Computed values

Within r²SCAN+rVV10, trigonal Na2C13(BH4) (space group No. 143) is found to have a volume of 9.3 Å³ per atom. Within HSE, monoclinic Mg3ZnInSbTe4 (space group No. 8) is found to have a volume of 33.2 Å³ per atom. In experiments on PtCd0.5Zn0.5 (P4/mmm), the volume is 15.22 Å³/atom (diffraction). Within r²SCAN, tetragonal ordered PtCd0.5Zn0.5 (space group No. 123) is found to have a volume of 15.6 Å³ per atom. rhombohedral CdIn4Sb4S (space group No. 160) was studied in r²SCAN+rVV10, where its volume equals 32.9 Å³ per atom.